Calculated properties

1. SrCdPCl (space group Pmm2), on the lattice of CaCdPCl: RPBE density of states within about 0.2 eV of the Fermi level 0.080 states/eV per atom
2. SrBrI, sheet: MACE-MPA-0 (machine-learned potential) lowest optical phonon at the zone centre (negative if imaginary) 71.82 cm⁻¹
3. Li2NiO2F (space group C2/m): PBE+U energy of formation -2.08 eV/atom
4. InSb3Se3Te3 (space group R3m): PBE+D3(BJ) volume 28.5 Å³/atom
5. Ta2MoZn (space group Fm-3m): LDA (remark: without LO-TO splitting) top optical phonon 207 cm-1
6. GaAl5As6 (space group Pmm2): GGA-PBE hole mass (harmonic mean over directions) 0.200 m_e
7. Mn2Co3Au3 (space group P-4m2): MACE-MPA-0 (machine-learned potential) energy of formation 0.08 eV/atom
8. ordered Hf0.75Zr0.25 (space group Pmm2): r2SCAN+SOC calculated band gap 0.00 eV
9. MgCo6Ge6 (space group P6/mmm), +1.2% uniaxial strain along [11-20]: LDA calculated band gap 0.00 eV
10. ordered W0.75Mo0.25S2 (space group P-6m2): r²SCAN mean electron mass 0.66 m_e
11. ordered Ba0.5Sr0.5TiO3 (space group P4mm): GGA-PBE volume 12.9 Å³/atom
12. TlSbO3 (space group R-3): r²SCAN volume 18.1 Å³/atom; vs measured: TlSbO3 (P6322): volume = 17.40 Å³/atom (diffraction)
13. cubic CsGeI3: SCAN mean electron mass 0.08 m_e
14. Nb2O5 (space group I4/mmm): MACE-MPA-0 (machine-learned potential) volume 19.4 Å³/atom; vs measured: Nb2O5 (C2/c): volume = 11.91 Å³/atom (diffraction)
15. NiAsP4 (space group Pna21): GGA-PBE volume 17.1 Å³/atom
16. PbTiO4 (space group Cmmm), +1.2% biaxial strain in the (001) plane: LDA calculated smallest direct gap 0.771 eV
17. In4N3As (space group Pmm2), at 5 GPa: TPSS density of states within about 0.2 eV of the Fermi level 0.105 states/eV per atom
18. Fe2CoPd5 (space group P4/mmm), +1.5% biaxial strain in the (100) plane: GGA-PBE net moment 1.23 μB/atom
19. ordered NaCrP0.25As0.75 (space group Pmm2), +1.6% uniaxial strain along [001]: GGA-PBEsol net moment 0.74 μB/atom
20. Co3PdSiGe (space group Pm): GGA-PBE net moment 0.31 μB/atom
21. rock-salt ScSb (space group Fm-3m): GGA-PBE density 5.416 g/cm³, mean distance to the nearest neighbour 2.946 Å, lattice constant a 5.891 Å, mean distance from the Sb site to its 6 nearest neighbours 2.946 Å; vs measured: a = 5.859 Å (NaCl type)
22. ordered Ge0.5Si0.5O2 (space group I-4): GGA-PBE volume 15.7 Å³/atom
23. rutile HfO2 (space group P42/mnm), +3% uniaxial strain along [110], other dimensions held: GGA-PBEsol lowest optical phonon at the zone centre (negative if imaginary) 92.54 cm⁻¹, mean electronic relative permittivity 4.717, long-wavelength refractive index (mean over directions) 2.172; vs measured: unstrained HfO2 (phase not stated): electronic permittivity = 4 (refractive index squared), refractive index = 2.08 (at 600 nm, 298 K)
24. cubic Ag2O (space group Pn-3m), +0.75% uniaxial strain along [110]: GGA-PBEsol volume 17.3 Å³/atom; vs measured: unstrained Ag2O (Pn-3m): volume = 17.98 Å³/atom (diffraction)
25. YIn2Bi2As (space group P-6m2): GGA-PBE density of states within about 0.2 eV of the Fermi level 0.063 states/eV per atom
26. HfSnSi2O8 (space group I-4m2): HSE06@PBE calculated band gap 4.41 eV
27. KNaMgF4 (space group I4mm): GGA-PBEsol calculated band gap 6.11 eV
28. BeO (space group F-43m): RPBE (remark: without LO-TO splitting) top optical phonon 679 cm-1; vs measured: BeO (bromellite, P63mc): highest zone-centre phonon = 1097 cm⁻¹ (Raman)
29. GeTi3O8 (space group P312), -4.5% uniaxial strain along [0001]: GGA-PBEsol mean electron mass 1.56 m_e
30. Tl2CoGe2O6 (space group C2221): PBE+U largest spin moment on one atom 2.700 μB
31. Ti5CN4 (space group C2/m): PET-OMat-S (machine-learned potential) (remark: without LO-TO splitting) top optical phonon 663 cm-1
32. Y2AuAgSb4 (space group P-4m2): PET-OMat-S (machine-learned potential) shear modulus (Hill average) 30.50 GPa, Young's modulus (Hill average) 79.51 GPa, elastic constant C11 107.7 GPa, elastic constant C12 56.02 GPa, elastic constant C13 47.85 GPa, elastic constant C33 91.38 GPa